Calculated properties

HfVAs (space group Pnma, orthorhombic) was studied in r2SCAN, where its compression modulus equals 137 GPa.
Within r2SCAN, ScRh2Sn2 (space group Pmmn, orthorhombic) is found to have a compression modulus of 131 GPa.
YFe2Al10 (space group Cmcm) was studied in LDA, where its compression modulus equals 120 GPa.
BeZnGe2As4 (space group I-4, tetragonal) was studied in r2SCAN, where its compression modulus equals 73 GPa.
Hf3N (space group R-3c, rhombohedral) was studied in r2SCAN, where its compression modulus equals 160 GPa.
Ga2VO4 (space group P4122) was studied in r²SCAN+U, where its compression modulus equals 202 GPa.
ordered CuTe0.25S0.75 (space group Pmn21, orthorhombic) was studied in r2SCAN, where its compression modulus equals 80 GPa.
Within r²SCAN+rVV10, SrBi2 (space group C2/m, monoclinic) is found to have a compression modulus of 33 GPa.
YHfCoAs2 (space group P63mc, hexagonal) was studied in r2SCAN, where its compression modulus equals 121 GPa.
Within r²SCAN+U, BaLa2Cu2O6 (space group I4/mmm, tetragonal) is found to have a compression modulus of 133 GPa.
BaCN2 (barium carbodiimide) (space group R-3c, rhombohedral) was studied in r2SCAN, where its compression modulus equals 40 GPa. Experimentally, BaCN2 (tetragonal, I4/mcm) has a bulk modulus of 69 GPa (powder, 300 K, high-pressure synchrotron X-ray diffraction in diamond anvil cell).
Within r2SCAN, Sr3As4 (space group Fdd2, orthorhombic) is found to have a compression modulus of 41 GPa.